Crystal; Symmetry; Case; Method; Mean atomic volume [Å³ per atom]; measured
WP4; C2/c, #15; -; DFT (PBEsol); 16.0; -
AlIn7N8; Amm2, #38; -; DFT (PBEsol); 14.8; -
SnHgK2Se4; I-42m, #121; -; hybrid DFT (HSE06); 29.6; volume 28.27 Å³/atom (diffraction)
RuO4 (ruthenium(VIII) oxide); C2/c, #15; pressure: 1.5 GPa; HSE06+D3; 14.7; -
TaSe2 (tantalum(IV) selenide); R-3m, #166; -0.8% isotropic strain within the (0001) plane; rev-vdW-DF2; 22.0; unstrained TaSe2 (P63/mmc): volume 21.75 Å³/atom (diffraction)
RuCo3Rh8Mo4; Cm, #8; -; DFT (PBEsol); 13.2; -
BiIn2Ag6Sb; P-6m2, #187; -; DFT (r2SCAN); 23.0; -
SnSc3; Pm-3m, #221; -; DFT-LDA; 21.1; -